DFT results

Q: What does MACE-MPA-0 (machine-learned potential) give for ordered CdSe$_{0.5}$Te$_{0.5}$ [R3m]?
A: The cell volume per atom is 33.4 Å³/atom.

Q: What does r2SCAN meta-GGA give for TiSe [Pnma]?
A: The cell volume per atom is 17.5 Å³/atom.
In experiments on it, the volume is 17.56 Å³/atom (diffraction).

Task: estimate the DFT (PBEsol) result for Zn$_{2}$BVAs$_{4}$ [I-4].
Answer: cell volume per atom 19.4 Å³/atom

Task: estimate the CHGNet 0.3.0 (machine-learned potential) result for CdO [P4$_{2}$/mnm].
Answer: cell volume per atom 17.7 Å³/atom
Experiment gives CdO (Fm-3m) a volume of 12.94 Å³/atom (diffraction).